Calculations on WTaTe4 in #31 with r²SCAN+rVV10 yield a volume of 26.1 Å³/atom. With r²SCAN, we obtain for a randomly substituted solid solution of CoRhSi in #62 a volume of 12.1 Å³/atom. Calculations on a randomly substituted solid solution of Co2Fe0.5Mn0.5Al in #225 with r²SCAN yield a volume of 11.3 Å³/atom. Calculations on a random alloy of Ir0.476Rh1.524P in Fm-3m with r²SCAN yield a volume of 14.0 Å³/atom. With r²SCAN, we obtain for a random alloy of Nb0.75Zr0.25B2 in P6/mmm a volume of 9.5 Å³/atom. Calculations on a randomly substituted solid solution of MnAl0.25Ir0.75 in #123 with r²SCAN yield a volume of 13.8 Å³/atom. Calculations on a randomly substituted solid solution of InGaP (In content 89.2%) in #216 with r²SCAN+rVV10 yield a volume of 24.9 Å³/atom. Calculations on a randomly substituted solid solution of V0.9Ti0.1O2 in #62 with r²SCAN+U yield a volume of 10.8 Å³/atom. In the lab, SnS (Pnma) shows a volume of 24.31 Å³/atom (diffraction). Calculations on α-SnS in #62 with r²SCAN+rVV10 yield a volume of 24.6 Å³/atom. Calculations on a randomly substituted solid solution of Cd0.95Sn0.05Se in #186 with r²SCAN+rVV10 yield a volume of 28.6 Å³/atom. With r²SCAN+U, we obtain for a random alloy of Mo0.75Ir0.25O2 in P42/mnm a volume of 11.3 Å³/atom. With r²SCAN+rVV10, we obtain for a random alloy of Pb0.933Zn0.067Te in Fm-3m (remark: The cell didn't keep the structure that is given, since its atoms moved up to 1.3 Å from their sites, so its values are those of a distorted form) a volume of 34.1 Å³/atom. With r²SCAN+rVV10, we obtain for BiIn2Se4 in P4/nnc a volume of 29.9 Å³/atom. Calculations on a randomly substituted solid solution of MgZnSe (Mg content 37.8%) in #216 with r²SCAN+rVV10 yield a volume of 23.7 Å³/atom. As measured, BaSi2O5 (C2/c) has a volume of 15.19 Å³/atom (diffraction). With r²SCAN, we obtain for high-BaSi2O5 a volume of 15.3 Å³/atom. With r²SCAN+rVV10, we obtain for a randomly substituted solid solution of PbTeSe (Se content 88.6%) in #225 a volume of 29.5 Å³/atom. Calculations on PdLi2Cl5 in #63 with r²SCAN+rVV10 yield a volume of 21.4 Å³/atom. Calculations on Ba2SrPt in Cmcm with r²SCAN+rVV10 yield a volume of 41.5 Å³/atom. With r²SCAN+rVV10, we obtain for a randomly substituted solid solution of CuAl(Te0.25S0.75)2 in #122 a volume of 20.1 Å³/atom. When Ti2CrO5 (C2/c) is measured, the volume is 10.37 Å³/atom (diffraction). Calculations on Ti2CrO5 in #2 with r²SCAN+U yield a volume of 10.6 Å³/atom. Calculations on Y7LaO12 in #15 with r²SCAN yield a volume of 15.3 Å³/atom. With r²SCAN, we obtain for a randomly substituted solid solution of Fe2Mn0.25V0.75Al in #225 (remark: HSE06's gap comes out narrower than the semilocal one, so one of them is wrong) a volume of 11.3 Å³/atom. With r²SCAN, we obtain for a randomly substituted solid solution of Ni3Pt0.75Al0.25 in #221 a volume of 11.7 Å³/atom. Measurements on VAgCaO4 (Pnma) find a volume of 13.83 Å³/atom (diffraction). Calculations on VAgCaO4 in #62 with r²SCAN yield a volume of 13.8 Å³/atom.